Mg3RuI8 (space group P2/m), Li on Mg's site by the study of a defect (r²SCAN+rVV10, against HSE06's band edges) => defect formation energy (DFE) with EF at the center of the band gap, under defect-favoring growth conditions -0.78 eV
vanadium tetrafluoride(100) slab (space group P21/c) by r²SCAN+rVV10 => semilocal ionization energy 8.41 eV, semilocal EA 6.90 eV
Pb4BiMg2Nb3O20 (space group Amm2) by r2SCAN meta-GGA => E_f -1.9 eV atom⁻¹
alpha-magnesium pyrovanadate by HSE06 hybrid DFT => calculated smallest direct band-gap energy Eg,dir 4.91 eV, crystal density 3.38 g/cm3, decomposition energy (negative if stable) 11 meV/atom [experiment: Mg2V2O7 (triclinic, P-1): density = 3.1 g/cm³ (observed density)]
Heusler Co2FeGa, dilute limit of Cu doping by r2SCAN meta-GGA => solution energy of Cu -0.05 eV, Cu solution enthalpy at saturation 0.08 eV, ΔV per Cu atom 4.1 Å3, heat of solution at saturation minus that from the element 0.13 eV
Zr4W3Re5 (space group R-3m) by r2SCAN meta-GGA => E_f -0.3 eV atom⁻¹
La3CAs (space group Pnma) by r2SCAN meta-GGA => E_f -0.8 eV atom⁻¹
CaHf4O9 (space group I-4) by r2SCAN meta-GGA => average volume per atom 12 Å³ per atom
Ir3Al3Ge4 (space group Im-3m) by r2SCAN meta-GGA => crystal density 9.55 g/cm3, decomposition energy (negative if stable) 134 meV/atom, cohesive energy 5.26 eV atom⁻¹, density of states at the Fermi energy 0.25 per eV per atom
WAs2O7 (space group P21) by r²SCAN+U (remark: the crystal is unstable) => reaction energy for O2 evolution 2.45 eV per molecule
silver tellurite (space group P21/c) by r2SCAN meta-GGA => bulk elastic modulus 38 GPa
Li2BeO2 (space group Pna21) by r2SCAN meta-GGA => bulk elastic modulus 115 GPa
KSbO3-type La3Ir3O11 by r2SCAN meta-GGA => average volume per atom 13 Å³ per atom [experiment: volume = 12.60 Å³/atom (diffraction)]
Pd2WTe6 (space group P-31m) by rev-vdW-DF2 => crystal density 8.36 g/cm3, decomposition energy (negative if stable) 164 meV/atom, density of states at the Fermi energy 0.81 per eV per atom
Ta8Ni32Zn8C (space group R3m), ISPIN = 1 by r2SCAN meta-GGA => calculated Eg 0.0 eV
Ho3Ni6Ge2 (space group Im-3m), compare: mixture by LDA against the same mixture => LDA energy relative to the mixture of competing phases 4 meV/atom
Sc4WRu5 (space group P4/m), (130) surface by r2SCAN meta-GGA => γ_surf 2.4 J/m²
LiRhZnSn (space group F-43m) by r²SCAN+rVV10 => bulk elastic modulus 120 GPa
Ir4Be3Zn (space group P4/mmm) by r2SCAN meta-GGA => modulus of rigidity 125 GPa, Young's modulus E 323 GPa
Co2Ir5Zn (space group P-6m2) by r2SCAN meta-GGA => crystal density 17.65 g/cm3, decomposition energy (negative if stable) 47 meV/atom, cohesive energy 5.83 eV atom⁻¹, density of states at the Fermi energy 0.67 per eV per atom
MgZn5Ti12O30 (space group P1) by r2SCAN meta-GGA => E_f -3.0 eV atom⁻¹
Sr2(CO3)(OH)2 (space group Cmcm) by HSE06+D3 => calculated smallest direct band-gap energy Eg,dir 5.82 eV, calculated electronic band gap Eg with SOC included 5.13 eV, crystal density 3.43 g/cm3, decomposition energy (negative if stable) 64 meV/atom
Ni13Pt11 (space group P-3m1) by r2SCAN meta-GGA => E_f -0.1 eV atom⁻¹
MgCdHfS4(101) slab (space group Imma) by r²SCAN+rVV10 => ionization potential 5.4 eV